Crystal, Space group, Case, Method, Remark, Result, experimental value
Lu₃NbO₇, Cmmm, -, r2SCAN, -, directional harmonic mean hole mass ⟨1/mh*⟩⁻¹ 1.536 m_0, -
tetragonal perovskite PbTiO₃, -, -, PBE+U, -, directional harmonic mean hole mass ⟨1/mh*⟩⁻¹ 0.571 m_0, -
CdZnTe₂, P4̄m2, +2.4% biaxial strain in the (110) plane, r2SCAN, -, directional harmonic mean hole mass ⟨1/mh*⟩⁻¹ 0.208 m_0; elastic strain energy 5.694 meV per atom; average in-plane stress (σxx + σyy)/2 (tensile > 0) 1.165 GPa, -
sulvanite Cu₃NbS₄, -, -, PBEsol, -, calculated bandgap 1.65 eV, -
MgZnSe2, P3m1, -, MACE-MPA-0 (machine-learned potential), -, lowest Γ-point phonon frequency excluding acoustic modes (imaginary reported as negative) 51.84 1/cm, -
Zr₅C₂N₃, C2/m, +0.75% uniaxial strain along [100], SevenNet-0 (machine-learned potential), -, elastic strain energy 0.690 meV per atom; uniaxial stress σ (positive in tension) 2.320 GPa, -
Mn3Co2Ni7, P2/m, -1.6% biaxial strain in the (001) plane, PBEsol, -, net magnetic moment μ 1.08 μB per atom, -
PbHfO₃, Pm3̄m, on the lattice of PbTiO3, RPBE, -, lowest Γ-point phonon frequency excluding acoustic modes (imaginary reported as negative) -108.5 1/cm, -
Zn4SSeTe2, P3m1, -, Stillinger-Weber (force field), -, volume per atom 24.9 Å³/atom, -
KAgBr₂, P3̄m1, on the lattice of KAgCl2, LDA, -, calculated minimum direct band gap 2.903 eV, -
Pd₄GeSi, P6̄m2, -, LDA, -, mean density of states in a window of roughly ±0.2 eV centred on EF 0.520 states/eV per atom, -
Ni₄SiGe₃, Pm, -1% biaxial strain in the (001) plane, r2SCAN, -, calculated bandgap 0.00 eV, -
SnGe₉, Imm2, -2% biaxial strain in the (100) plane, MACE-MPA-0 (machine-learned potential), -, volume per atom 23.8 Å³/atom, -
SnSi₅C₆, P3m1, -, GFN1-xTB (tight binding), -, calculated bandgap 2.07 eV, -
In₄PAs₃, Cmmm, -, PBE, -, mean density of states in a window of roughly ±0.2 eV centred on EF 0.571 states/eV per atom, -
HgZnS₂, P3m1, +1% uniaxial strain along [11-20], PBE, -, elastic strain energy 0.332 meV per atom; uniaxial stress σ (positive in tension) 0.528 GPa, -
Mn₆GeSi, P4/mmm, -, RPBE, not the ground state, net magnetic moment μ 1.32 μB per atom, -
InGa₃AlP₅, Imm2, -, SevenNet-0 (machine-learned potential), -, shear modulus (VRH average) 29.30 GPa; Young's modulus (Voigt–Reuss–Hill average) 77.45 GPa; Poisson's ratio from the Hill-averaged bulk and shear moduli 0.322; HV (empirical estimate) 4.425 GPa; longitudinal wave velocity of the polycrystalline aggregate 5.382 km s⁻¹; transverse acoustic velocity vT in polycrystalline form 2.760 km s⁻¹, -
Ga₃AlAs₃Sb, Cm, +1.6% uniaxial strain along [001], r2SCAN, -, a 13.54 Å; cell length b 4.076 Å; cell length c 7.204 Å; ρ 4.940 g/cm3; mean nearest-neighbor separation 2.481 Å; shortest As–neighbor distance in the first coordination shell 2.450 Å, -
SnSSe, Cm, +1.6% biaxial strain in the (001) plane, HSE06@PBE, -, calculated minimum direct band gap 1.501 eV, -
Zr₃HfO₈, Amm2, "+1.5% biaxial strain in the (001) plane, other dimensions held", PBEsol, -, mean nearest-neighbor separation 2.083 Å; shortest O–neighbor distance in the first coordination shell 2.073 Å; maximum distance from O to its first-shell neighbors 2.091 Å, -
hexagonal La2O3, P-3m1, -, MACE-MPA-0 (machine-learned potential), -, volume per atom 16.5 Å³/atom, La2O3 (Ia-3): volume = 18.62 Å³/atom (diffraction)
rutile-type CaBr2, P42/mnm, at 1 GPa, r2SCAN, -, volume per atom 32.7 Å³/atom, CaBr2 (Pnnm) at ambient pressure: volume = 32.74 Å³/atom (diffraction)
AuAg₂In, P3m1, -, RPBE, -, mean density of states in a window of roughly ±0.2 eV centred on EF 0.249 states/eV per atom; mean Fermi velocity ⟨vF⟩ 10.79 10⁵ m/s, -
MgB₂H₈, -, sheet, r2SCAN, -, lowest Γ-point phonon frequency excluding acoustic modes (imaginary reported as negative) -381.9 1/cm, -
In3AlN4, Cm, -, RPBE, -, volume per atom 15.1 Å³/atom, -
KScMo₂O₈, P3̄m1, at 1.5 GPa, PBEsol, -, low-frequency dielectric constant 8.7, -
Zn₄Fe₄CO, Pmmm, -, PBEsol, -, heat of formation 0.35 eV/atom, -
In₃AlO₆, Cm, -, MACE-MPA-0+D3(BJ) (machine-learned potential), -, lowest Γ-point phonon frequency excluding acoustic modes (imaginary reported as negative) 55.52 1/cm, -
ScSi2TaO8, I-4, -, RPBE, -, directional harmonic mean hole mass ⟨1/mh*⟩⁻¹ 1.579 m_0, -
B2 AlRu, Pm3̄m, -, PBEsol, -, volume per atom 13.2 Å³/atom, volume = 13.39 Å³/atom (diffraction)
InGa2Sb3, I-4m2, +2.4% biaxial strain in the (100) plane, r2SCAN, -, elastic strain energy 10.50 meV per atom; average in-plane stress (σxx + σyy)/2 (tensile > 0) 2.283 GPa, -